DFT results

Calculations on Ba2Er2O5 (space group C2/m, monoclinic) ((010) plane strained biaxially by +0.75%) with HSE06 yield a computed E_gap of 4.51 eV.
Calculations on MgY2SiO6 (space group R-3, rhombohedral) with HSE06 yield a computed E_gap of 6.97 eV.
Calculations on TiTaSb (space group I4/mmm, tetragonal) (under +1.8% shear between [001] and [110]) with HSE03 yield a computed E_gap of 0.00 eV.
Calculations on Ti2VRh9 (space group P-3m1, trigonal) with optB88-vdW yield a computed E_gap of 0.00 eV.
With optPBE-vdW, we obtain for BaNiPF (space group P4/nmm, tetragonal) a computed E_gap of 0.00 eV.
With r2SCAN, we obtain for SiGe (space group P-4m2) a computed E_gap of 0.59 eV. Experiment gives Si0.5Ge0.5 (alloy, amorphous) an optical gap of 1.43 eV (film, hydrogenated a-Si,Ge:H, about 50 at.% Ge, magnetron sputtered, Tauc plot).
With HSE06, we obtain for Sr2PtO4 (space group Cmmm, orthorhombic) (at the lattice parameters of Ca2PtO4) a computed E_gap of 2.47 eV.
With HSE06, we obtain for MgCdZn2S4 (space group R3m, rhombohedral) (-3.6% [11-20] uniaxial strain, lateral dimensions fixed) a computed E_gap of 2.77 eV.
With HISS+SOC, we obtain for Li6As2O6SeS (space group R3, rhombohedral) a computed E_gap of 3.94 eV.
Calculations on Sc2AsSe (space group P4/mmm, tetragonal) with HSEsol yield a computed E_gap of 0.00 eV.
With HSE12, we obtain for LaYO2H2 (space group P-4m2) (2 + 2 superlattice) a computed E_gap of 4.82 eV.
Calculations on ZrPtNi4 (space group F-43m) with PBEsol+DMFT yield a computed E_gap of 0.00 eV.
Calculations on Mg4TeSe3 (space group Pm-3m, cubic) (+2% biaxial strain parallel to (111), zero out-of-plane strain) with HISS yield a computed E_gap of 2.24 eV.
With HSE06, we obtain for Zn3MoO6 (space group R-3) a computed E_gap of 3.17 eV.
Calculations on Sr2SeH2 (space group I4/mmm, tetragonal) with SCAN0 yield a computed E_gap of 4.06 eV.
With HSE06, we obtain for CaSnTe2 (space group C2/m, monoclinic) a computed E_gap of 0.53 eV.
Calculations on SrCaSc4O8 (space group F-43m, cubic) with r2SCAN0 yield a computed E_gap of 6.55 eV.
Calculations on ScAl2N3 (space group Imm2) with vdW-DF3-opt1 yield a computed E_gap of 2.49 eV.
Calculations on dilithium peroxide (space group P-62m, hexagonal) with PBEsol0 yield a computed E_gap of 4.80 eV. Measurements on LiO (P63/mmc) find an optical gap of 3.0 eV (powder, 295 K, UV/Vis diffuse reflectance).
With HSE06, we obtain for BeHg2Zn2Se5 (space group I-4m2, tetragonal) (under uniaxial strain of -2.4% in the [100] direction) a computed E_gap of 1.26 eV.
Calculations on YHfSbO6 (space group P312, trigonal) with DD-r2SCANH+SOC yield a computed E_gap of 6.40 eV.
With PBEsol, we obtain for SnPb3SSe3 (space group Pmm2) a computed E_gap of 0.00 eV.
With HSE06, we obtain for Sc2PAs (space group R-3m, rhombohedral) a computed E_gap of 0.00 eV.
Calculations on LaRu2SiAs (space group I4mm, tetragonal) with LAK yield a computed E_gap of 0.00 eV.
With HSE06@PBE, we obtain for K2PtBr4 (space group P4/mmm) (on the lattice of K2PtCl4) a computed E_gap of 2.52 eV.
Calculations on Hf2ZrIn (space group P4/mmm, tetragonal) with PBEsol yield a computed E_gap of 0.00 eV.
With HISS, we obtain for Zn7S3Te4 (space group Imm2) a computed E_gap of 1.96 eV.
With PBEsol+SOC, we obtain for TaRhPtCu (space group F-43m, cubic) a computed E_gap of 0.00 eV.
Calculations on Zr2WGe2Si4 (space group C222) (on the lattice of Ta2WGe2Si4) with HSE06 yield a computed E_gap of 0.00 eV.
With rSCAN, we obtain for Ag3LuBr6 (space group R3, rhombohedral) (at the lattice parameters of Na3LuBr6) a computed E_gap of 2.56 eV.
With GAM, we obtain for MgSc2Se4 (space group I-42m) a computed E_gap of 2.14 eV. Experimentally, MgSc2Se4 (Fd-3m) has an optical gap of 2.3 eV (a weak edge, below a stronger one near 2.8 eV, at 295 K, from a Tauc plot of absorption, on a powder).
With HSE06, we obtain for zinc-blende GaSb (space group F-43m) (+2% biaxial strain in the (001) plane) a computed E_gap of 0.47 eV. In experiments on unstrained GaSb (zincblende, F-43m), the band gap is 0.81 eV (4 K).